DFT results

We ran DFT (r2SCAN) on HfZrTi2Si8 in Amm2, orthorhombic (under biaxial strain of -1% in the (001) plane) and found that its volume is 15 Å³/atom. When In4AlGa3N7Sb in Pm, monoclinic is calculated with DFT (PBE), the density is 6.180 g/cm³, the mean distance to the nearest neighbour is 2.063 Å, the lattice constant a is 8.264 Å, the lattice constant b is 3.466 Å, the lattice constant c is 8.594 Å and the β of the conventional cell is 92.20 °. We ran RPBE on WGeSi in Cmcm (-1% biaxial strain in the (010) plane) (remark: doubtful) and found that its density of states within about 0.2 eV of the Fermi level is 0.178 states/eV per atom. When VMoO5 (vanadyl molybdate) in P4/n, tetragonal (applied [001]–[110] shear of +3.6%) is calculated with rSCAN, the largest spin moment on one atom is 0.962 μB. In the lab, unstrained VMoO5 (P4/n) shows an ordered moment of 0.41 μB (for V, 2 K, neutron powder diffraction). When Ti2CO in R-3m, rhombohedral is calculated with DFT-LDA, the density of states within about 0.2 eV of the Fermi level is 0.415 states/eV per atom. We ran PBE+D3(BJ) on In3Ga5TeSe7 in Cm, monoclinic (under biaxial strain of +0.8% in the (100) plane) and found that its energy relative to the unstrained cell is 0.825 meV/atom and its mean in-plane stress, positive in tension is 0.691 GPa. We ran DFT (PBE) on NiAs-type MgTe in P63/mmc and found that its theoretical smallest direct gap is 1.772 eV. Experiment gives MgTe (F-43m) a band gap of 3.5 eV (quoted in the Experimental column of Table 1). We ran revPBE on SnGe2 in C2/m, monoclinic and found that its density of states within about 0.2 eV of the Fermi level is 0.037 states/eV per atom. We ran SevenNet-l3i5 (machine-learned potential) on CrNiTe2 in P-3m1, trigonal and found that its shear modulus (Hill average) is 17.58 GPa, its Young's modulus (Hill average) is 48.87 GPa, its elastic constant C11 is 92.79 GPa, its elastic constant C12 is 53.52 GPa, its elastic constant C13 is 65.02 GPa and its elastic constant C33 is 124.3 GPa. When CsCl-type ruthenium monosilicide in Pm-3m, cubic is calculated with DFT (r2SCAN), the energy of formation is -0.6 eV/atom. As measured, RuSi (phase not stated) has a formation enthalpy of -84.5 kJ/mol (298 K). When CsPbClBr2 in P4/mmm, tetragonal (at 1.5 GPa) is calculated with WC, the volume is 37 Å³/atom. We ran GW (G0W0@PBE) on SnSi3O8 in P2/m, monoclinic and found that its theoretical band gap is 5.0 eV. We ran SevenNet-l3i5 (machine-learned potential) on Sc5Al2N7 in C2/m, monoclinic and found that its energy of formation is -1.7 eV/atom. When SrCaH4 in Pmn21, orthorhombic is calculated with SevenNet-l3i5 (machine-learned potential), the volume is 13 Å³/atom. We ran PET-OMAD-S (machine-learned potential) on CsPb2Cl5 in I4/mcm, tetragonal (at 3 GPa) and found that its volume is 26 Å³/atom. As measured, CsPb2Cl5 (I4/mcm) at ambient pressure has a volume of 30.19 Å³/atom (223 K, diffraction). We ran PET-OMAD-S (machine-learned potential) on β-gallia (under uniaxial strain of +3% in the [010] direction, other dimensions fixed) and found that its energy relative to the unstrained cell is 9.162 meV/atom and its uniaxial stress, positive in tension is 8.890 GPa. When Pd2AgRu in Fm-3m, cubic is calculated with DFT (r2SCAN) (remark: doubtful: it includes the strain energy of another functional's geometry), the energy of formation is 0.3 eV/atom. When Mo4AlC3 in P63/mmc, hexagonal is calculated with DFT-LDA, the density of states within about 0.4 eV of the Fermi level is 0.678 states/eV per atom. When YMoSe3 in P3m1, trigonal (under biaxial strain of +3.6% in the (0001) plane) is calculated with PBE+D3(BJ), the net moment is 0.4 μB/atom. When Te2Se7 in P1, triclinic is calculated with DFT (PBEsol), the volume is 26 Å³/atom. We ran PBE+D3(BJ) on BiSe2 (bismuth diselenide) in Pa-3, cubic and found that its energy of formation is -0.1 eV/atom. We ran PET-OMat-S (machine-learned potential) on Hf3ZrN4 in Cmmm, orthorhombic and found that its bulk modulus is 250 GPa. When 1T-titanium diselenide (biaxially strained by +3% in the (0001) plane, cell otherwise fixed) is calculated with PBE+D3(BJ), the lowest optical phonon at the zone centre (negative if imaginary) is 137.3 cm⁻¹. When Ni5AuZn6 in Pmmm, orthorhombic (under biaxial strain of +1% in the (100) plane) is calculated with DFT (PBE), the density of states within about 0.4 eV of the Fermi level is 0.382 states/eV per atom, the energy relative to the unstrained cell is 1.170 meV/atom and the mean in-plane stress, positive in tension is 1.121 GPa. When Ca2CdZnO4 in P4/mmm, tetragonal is calculated with DFT (PBEsol), the volume is 12 Å³/atom. We ran r2SCAN+rVV10 on TaCu in R-3m (remark: doubtful: it includes the strain energy of another functional's geometry) and found that its energy of formation is 0.3 eV/atom. When Mg14AgSb in P-6m2, hexagonal is calculated with DFT (r2SCAN), the lattice constant a is 6.271 Å, the lattice constant c is 10.22 Å, the density is 2.718 g/cm³, the mean distance to the nearest neighbour is 3.091 Å, the shortest distance from Ag to its first shell of neighbours is 3.071 Å and the longest distance from Ag to its first shell of neighbours is 3.136 Å. When CdZn5O6 in P3m1, trigonal (at 16 GPa) is calculated with DFT (PBE), the lattice constant a is 3.202 Å, the lattice constant c is 15.93 Å, the density is 6.284 g/cm³, the mean distance to the nearest neighbour is 1.947 Å, the shortest distance from Cd to its first shell of neighbours is 2.121 Å and the longest distance from Cd to its first shell of neighbours is 2.153 Å. When Rb4Ca3CdCl12 in Im-3m, cubic (under uniaxial strain of +1.5% in the [001] direction, other dimensions fixed) is calculated with DFT (PBEsol), the theoretical smallest direct gap is 4.445 eV. We ran DFT (r2SCAN) on MoTi2Si6 in P-3m1, trigonal (at 5 GPa) and found that its density of states within about 0.2 eV of the Fermi level is 0.335 states/eV per atom. When HfVSiGe in Pmm2, orthorhombic is calculated with DFT (PBEsol), the longest distance from Hf to its first shell of neighbours is 2.976 Å. When InAl2N3 in Cmc21, orthorhombic is calculated with DFT-LDA, the mean electron mass is 0.26 m_e.